Computed values

Ti3Co3GeSi2 (space group P-62m), at 3 GPa by PBEsol → volume 12.6 Å³/atom
CrMnTe2 (space group P-3m1) by PBEsol → volume 20.8 Å³/atom
YSc2In3N6 (space group C2/m), +1.5% biaxial strain in the (010) plane by PET-MAD-S 1.6 (machine-learned potential) → volume 12.8 Å³/atom
Ba2Mn2Sb2O (space group P63/mmc), -1.5% uniaxial strain parallel to [0001] by PBE → volume 27.7 Å³/atom; vs experiment: unstrained Ba2Mn2Sb2O (P63/mmc): volume = 27.50 Å³/atom (diffraction)
ordered Si0.3125Ge0.6875 (space group P3m1) by LDA → volume 21.0 Å³/atom
ordered InTe0.5S0.5 (space group Ima2), at 1 GPa by PBEsol → volume 26.8 Å³/atom
zinc blende gallium bismuthide by PET-OMat-S (machine-learned potential) → volume 33.9 Å³/atom
EuNdB12 (space group Fm-3m) by PBE+U → volume 10.2 Å³/atom